orthorhombic LaLuO3
functional: HSE06 hybrid DFT
remark: without LO-TO splitting
highest zone-center phonon frequency: 632 cm⁻¹

GdInO3 (space group P6_3cm)
functional: r2SCAN meta-GGA
remark: without LO-TO splitting
highest zone-center phonon frequency: 635 cm⁻¹
lab value: highest zone-centre phonon 607 cm⁻¹ (powder, Raman scattering)

In2Ti2O7 (space group C2/m)
functional: r2SCANh
remark: without LO-TO splitting
highest zone-center phonon frequency: 894 cm⁻¹

Y3WO7 (space group Cmcm)
functional: r2SCAN+U
remark: without LO-TO splitting
highest zone-center phonon frequency: 836 cm⁻¹

TlZnAsO4 (space group P2_1)
functional: r2SCAN meta-GGA
remark: without LO-TO splitting
highest zone-center phonon frequency: 867 cm⁻¹